Formula, Symmetry, Case, Theory, Remark, Result, experiment
Pt2Sn3, P63/mmc, "Cu substituting for Pt, 25% Cu", r2SCAN+SOC, -, DOS near E_F (about ±0.4 eV) 0.312 states/eV per atom, -
monoclinic Cu2Ga2TeS3, C2, -, mBJ, -, conduction-band effective mass 0.22 m0, -
alpha-Si3N4, P31c, "tin-on-silicon substitution (Sn_{Si}) (site 2 of 2), 1 in 12", DD-RSH-CAM, -, theoretical largest E_g near the Fermi energy 6.514 eV; theoretical electronic gap between occupied and empty levels 6.514 eV, "undoped Si3N4 (P31c): optical gap 5.6 eV (powder, diffuse reflectance edge)"
LiMnCl3, R-3, -, LDA, -, arithmetic mean of the Voigt and Reuss shear moduli 17.75 GPa; isotropic Young's modulus in the Voigt–Reuss–Hill (VRH) scheme 46.61 GPa; elastic stiffness coefficient c11 66.79 GPa; elastic stiffness coefficient c12 30.95 GPa; elastic stiffness coefficient c13 28.22 GPa; elastic stiffness coefficient c33 65.17 GPa, -
tetragonal Ta2Si, I4/mcm, "tungsten-on-silicon substitution (W_{Si}), 1 in 8", GGA-PBEsol, -, DOS near E_F (about ±0.4 eV) 0.698 states/eV per atom, -
Rb2MnHgCl6, R-3, "neutral Rb vacancy, 30-atom cell", PBEsol+DMFT, not the ground state, maximum PM-phase persistent d-shell moment 4.777 μB; highest instantaneous on-site magnetic moment of the d electrons 4.801 μB, -
tetragonal TlIO4, I4_1/a, "(001) face, 12.6 Å film", GGA-PBEsol, -, theoretical E_g (direct) 1.847 eV, -
trigonal Li2ZrF6, -, -, HISS, -, theoretical E_g (direct) 10.30 eV, -
trigonal NaLi2LaP2, P-3m1, -, HSE, -, theoretical E_g (direct) 1.722 eV, -
orthorhombic Cd3Zn2S5, Imm2, "(100) face, 5.9 Å film", GGA-PBEsol, -, theoretical E_g (direct) 1.934 eV, -
tetragonal SrCo2N2, I4/mcm, "(100) face, 6.0 Å film", r2SCAN+rVV10, -, surface formation energy 2.1 J/m^2, -
trigonal Mg3LaAl8, P3m1, -, optB88-vdW, -, DOS near E_F (about ±0.4 eV) 0.419 states/eV per atom, -
Cu2In3Ga, P-4m2, "neutral In vacancy (site 2 of 3), 24-atom cell", r2SCAN+D3(BJ)-ATM, -, DOS near E_F (about ±0.4 eV) 0.354 states/eV per atom, -
orthorhombic Au2Cu3Zn3, Pmmm, "neutral interstitial carbon (C_{i}), 32-atom cell", HSE, -, DOS near E_F (about ±0.4 eV) 0.223 states/eV per atom, -
TiAl3-type Pd3In, I4/mmm, "Lu substituting for Pd (site 1 of 2), 1 in 24", GGA-PBEsol, -, lattice constant a 4.106 Å; unit-cell parameter c 7.543 Å; mean distance between the dopant and its 12 nearest neighbours 2.860 Å; lattice volume change on a per-atom basis 1.594 %, -
stannite Cu2ZnSiTe4, -, "rhodium-on-copper substitution (Rh_{Cu}), 1 in 10", TM, doubtful: it includes the strain energy of another functional's geometry, energy of substitution 1.1 eV, -